Simulation summary

TaWMo2 [P2/m, #10] by PBE → polycrystalline shear wave velocity 2.825 km/s, θD^el 370.0 K
Ba2Mn3F10 [C2/m, #12] by PBE+U → net magnetic moment μ 0.00 μB per atom
CdI2-type PtSe2, -3% (0001) biaxial strain, out-of-plane dimension fixed by optB88-vdW (remark: doubtful: it relaxed to a cell whose proportions differ from the given one's by over 8%) → density of states within about 0.2 eV of the Fermi energy 0.163 states/eV per atom, mean Fermi speed 3.491 10⁵ m/s, strain energy 27.41 meV atom⁻¹, half-trace of the in-plane stress tensor (compression negative) -7.008 GPa
TiTe2, two-dimensional (2D) nanosheet, biaxial in-plane strain ε = +2.4% by r2SCAN → density of states within about 0.2 eV of the Fermi energy 0.353 states/eV per atom
MoWTe4 [C2/m, #12], +3.6% uniaxial deformation along [010] by rev-vdW-DF2 → V/N 25.9 Å³ per atom
Ta2WMoP4 [P3m1] by PET-OMat-S (machine-learned potential) → V/N 15.2 Å³ per atom
AgAu3Cu2Sn2 [Pm, #6] by PBE → density of states within about 0.2 eV of the Fermi energy 0.324 states/eV per atom
Sr2MgReO6 [Fm-3m, #225], under 20 GPa pressure by SCAN → net magnetic moment μ 0.00 μB per atom
Ca2HfSnO6 [C2/m, #12] by LDA → B0 181 GPa
CaCdF4 [P4/mmm, #123], (100)-plane biaxial strain: +1.6% by LDA → V/N 13.0 Å³ per atom
SnCl4 [P2/c] by PBE+D3(BJ) → V/N 27.0 Å³ per atom
3C-SiC [F-43m, #216], (001)-plane biaxial strain: +2% by PBE → strain energy 10.07 meV atom⁻¹, half-trace of the in-plane stress tensor (compression negative) 7.957 GPa
MgZn [Pm-3m] by PET-OMAD-S (machine-learned potential) → E_f -0.08 eV/atom; vs expt.: MgZn (phase not stated): formation enthalpy -4 kcal/mol (298 K)
willemite-II Si3N4, under 20 GPa pressure by HSE06@PBE → calculated Eg^dir 5.914 eV; vs expt.: Si3N4 (c (cubic), Fd-3m) at ambient pressure: band gap 4.8 eV
CuIn [Pm-3m, #221] by AM05 → calculated band gap Eg 0.00 eV
Ta2N2PI [Pc, #7] by rev-vdW-DF2 → V/N 20.0 Å³ per atom
rock-salt MgTe by HSE06 → calculated band gap Eg 1.05 eV; vs expt.: MgTe (phase not stated): band gap 3.5 eV (approximate)
B8N7P [Cm, #8], -1.6% uniaxial deformation along [100] by PBE → V/N 6.5 Å³ per atom
PdAg2Cu3Sn2 [Pm], -2.4% uniaxial strain along [100] by LDA → V/N 15.1 Å³ per atom
wurtzite InN, +1.5% (0001) biaxial strain, out-of-plane dimension fixed by PBE+D3 → strain energy 6.467 meV atom⁻¹, half-trace of the in-plane stress tensor (compression negative) 4.167 GPa
C40 VSi2 [P6422], -0.8% uniaxial strain along [11-20] by r2SCAN → V/N 12.4 Å³ per atom; vs expt.: unstrained VSi2 (P6422): volume 12.82 Å³/atom (diffraction)
In3GaPSb3 [Pmm2] by PET-MAD-S 1.6 (machine-learned potential) → V/N 30.9 Å³ per atom
ScAlN2 [R-3m, #166] by PBE → V/N 10.0 Å³ per atom
EuGa3Al [I4mm], +2.4% uniaxial strain along [001] by PBE → mean ε_trans -0.731 %